Simulation summary

crystal  symmetry  case  functional  remark  calculated smallest direct gap [eV]  measured
Zn2GaNO2  Cmc21  -  sX-LDA  -  2.502  -
tetragonal zinc molybdenum oxide  I41/a  P = 8 GPa  B1WC  -  2.954  ZnMoO4 (P2/c) at ambient pressure: band gap = 3.17 eV (powder, diffuse reflectance)
tetragonal Rb2MgSiO4  I-42m  -  GGA-PBEsol  -  3.760  -
I2Br  C2  -  HSE06+D3  doubtful: it relaxed to a cell whose proportions differ from the given one's by over 8%  2.549  -
chalcopyrite CGSe  I-42d  P = 2 GPa  GGA-PBEsol  -  0.251  CuGaSe2 (chalcopyrite, I-42d) at ambient pressure: band gap = 1.68 eV (300 K)
tetragonal GaAlN2  I-42d  -2.25% equibiaxial strain in (001)  DD-r²SCANH  -  5.014  -
monoclinic MgGeP2O8  C2/m  ε_[001] = -2%, uniaxial  r²SCAN  -  4.396  -
cubic Rb2PdH6  Fm-3m  ε_[110] = -1.6%, uniaxial  GGA-PBEsol  -  3.371  -
Rb2PBr5  I4mm  -  HSE  -  3.450  -
rhombohedral Li2TlAsI6  R-3  -  LDA (VWN)  -  1.987  -
orthorhombic B3As2Sb  Imm2  -  vdW-DF3-opt1  -  1.444  -
monoclinic TiSn2Se6  C2/m  -  HISS  -  1.242  -
trigonal ZrSn2S3Se3  P3m1  +0.5% equibiaxial strain in (0001)  r²SCAN+D3(BJ)-ATM  -  1.234  -
monoclinic BiInS3  P21/m  -  DD-RSH-CAM  -  2.442  BiInS3 (Pnma): band gap = 1.3 eV (film, 500 nm, optical absorption)
monoclinic Cs2Rb3LiF6  C2  -  HISS  -  7.767  -
tetragonal YInAl2N4  I-4  +1.5% equibiaxial strain in (001)  r²SCAN  -  2.516  -
CdGa2HfO6  P-3m1  -  r²SCAN  -  1.688  -
cubic Rb2AgAlBr6  Fm-3m  -  HISS  -  3.016  -
monoclinic Pb4STe3  C2/m  ε_[010] = -0.75%, uniaxial  r²SCAN0  -  1.913  -
orthorhombic ZrSi2C3  Imm2  same cell size and shape as TiSi2C3  HSE  -  1.033  -
rhombohedral AuSiAs  R3m  ε_[11-20] = -3%, uniaxial  DD-RSH-CAM  -  1.808  -
rhombohedral aluminium monotelluride  R3m  P = 3 GPa  HSE06+D3(BJ)  -  2.544  -
monoclinic Ca2WS5  C2  -  GGA-PBEsol  -  0.936  -
tetragonal Ca2In2O5  I-42m  -  GW (G0W0 from r²SCAN)  -  3.038  -
tetragonal Sr4PbTe5  I4/m  -  rev-vdW-DF2  -  1.829  -
tetragonal RbNaMg2P2  P4mm  same cell size and shape as KNaMg2P2  HSE  -  2.262  -
orthorhombic germanium(IV) selenide  C2221  same cell size and shape as SiSe2  DD-r²SCANH  -  2.424  unstrained GeSe2 (P21/c): band gap = 2.74 eV (at an unstated temperature)
monoclinic Na2Ga2OSe3  C2  under uniaxial strain of +1% in the [010] direction, other dimensions fixed  HISS+SOC  -  3.411  -
trigonal SiGe  P3m1  P = 3 GPa  GFN1-xTB (tight binding)  -  1.100  -
monoclinic AlGa3TiO8  Cm  P = 10 GPa  r²SCAN+D3(BJ)  -  3.225  -
monoclinic CsI2  C2/m  [010]–[100] shear strain: +4.5%  r²SCAN  -  1.887  -
tetragonal SnSiO4  I-4  -  DSH  -  8.043  -